Simulation summary

Formula; Space group; Case; Functional; Remark; Result; measured
Cs2MnS2; Ibam; -; r²SCAN; -; V/N 32.9 A^3/atom; volume 33.54 Å³/atom (diffraction)
intermetallic LaIr3; R-3m, #166; -; r²SCAN; -; "width of the photon-energy range with indefinite permittivity 0.00 eV; C* 4; CIELAB L* 83; a* 1; b* (yellowness/blueness) 4; minimum principal-axis plasma energy ħω_p,min 2.89 eV"; -
silver bismuth oxide (Ag3Bi4O12); Im-3, #204; -; r2SCAN+rVV10; -; "G 51 GPa; Young's modulus (Y) 135 GPa"; -
magnesium cadmium zinc telluride (MgCdZn2Te4); I-4, #82; temperature: 300, bands: hse06, carriers: electrons, doping: 19; strained cells' stresses (r2SCAN+rVV10); -; longitudinal elastic modulus (AMSET input) 70 GPa; -
yttrium hafnium nitride (Y4HfN4); I4/m, #87; -; Eliashberg theory (on r2SCAN's linear response, with PBEsol's spin-orbit correction); -; "r2SCAN electronic specific heat coefficient γ, including any spin-orbit correction 14.17 mJ/(mol K²); r2SCAN superconducting critical temperature from the anisotropic Eliashberg equations with any spin–orbit coupling (SOC) correction applied 2.6 K; total EPC strength 0.50; isotropic Eliashberg T_c (r2SCAN, SOC-corrected where applicable) 1.9 K; clean-limit λ_L (r2SCAN, SOC-corrected where applicable) 71 nm; coherence length ξ of the defect-free superconductor from r2SCAN, with any correction for spin-orbit interaction 187 nm"; -
Cd2O5Si; Imm2, #44; -; r²SCAN; -; "mass per unit volume 4.15 g/cm3; energy above the convex hull of competing phases 147 meV/atom; cohesive energy of the solid 4.30 eV per atom"; -
GeMoO4; C2/m; -; r²SCAN; -; "58.4 nm reflectivity calculated with time-dependent DFT 15.9 %; 30.4 nm reflectivity calculated with time-dependent DFT 1.26 %; TD-DFT optical penetration depth δ_p at λ = 58.4 nm 5.8 nm; TD-DFT optical penetration depth δ_p at λ = 30.4 nm 12.0 nm"; -
scandium aluminum boride (Sc3Al2B2); Cmmm, #65; -; r²SCAN; -; "maximum local magnetic moment 0.18 Bohr magnetons; net magnetization 0.00 T; unsigned degree of spin polarisation at E_F 0.00 %; ferromagnetic stabilization energy relative to the lowest competing magnetic order -6 meV per magnetic atom"; -
Ba8ZrNb19O36; P4/mmm; -; r²SCAN; -; "G 115 GPa; Young's modulus (Y) 288 GPa"; -
Y2SCl2; R-3m; -; r2SCAN+D4; -; magnetization M 0.00 μB per atom; -
intermetallic Rh3Cu; R-3m, #166; -; r²SCAN; -; "G 123 GPa; Young's modulus (Y) 316 GPa"; -
GeNaSbTe3; P3m1, #156; -; HSE06; -; theoretical min. direct gap 1.35 eV; -
intermetallic YTa2Ga4; I4/mmm, #139; -; r²SCAN; -; bulk modulus B_0 134 GPa; -
intermetallic Ca2LaCu6; Imma, #74; -; r²SCAN; -; "width of the photon-energy range with indefinite permittivity 0.00 eV; C* 7; CIELAB L* 80.7; a* 0.00; b* (yellowness/blueness) 7; minimum principal-axis plasma energy ħω_p,min 3.33 eV"; -
CuInS4Si; I-4, #82; -; r²SCAN; -; bulk modulus B_0 47 GPa; -
Mg5SeTe4; I-4m2, #119; -; HSEsol; without LO-TO splitting; highest Γ-point phonon frequency 298 cm-1; -